crystal  symmetry  system  measured  method  ionization potential [eV]
wurtzite AlN  P63mc  (11-20) surface, 6.3 Å film  AlN (P63mc): ionisation energy = 9.5 eV (air-exposed epitaxial film, unchanged after sputter and anneal, synchrotron ARUPS)  HSE06@PBE  6.75
Al3As2Sb (11-20) surface  P3m1, #156  4.2-Å-thick slab  -  HSE06@PBE  5.83
orthorhombic GeSe  -  freestanding sheet, 4L  GeSe (orthorhombic (GeS-type, Pnma)): ionisation energy = 5.47 eV (photoemission)  LDA  4.51
ordered Al0.5Ga0.5As (11-20) surface  P3m1, #156  8.0-Å-thick slab  -  PBEsol  5.38
CdCl2 (cadmium chloride)  R-3m, #166  freestanding sheet, 1 ML  -  r2SCAN  8.39
ordered In0.5Ga0.5S (100) surface  Pmn21, #31  5.7-Å-thick slab  -  HSE06@PBE  6.23
rutile HfO2  P42/mnm  (100) surface, 12.1 Å film  -  PBEsol  7.73
Sn3Te2Se4  -  sheet  -  r2SCAN  5.51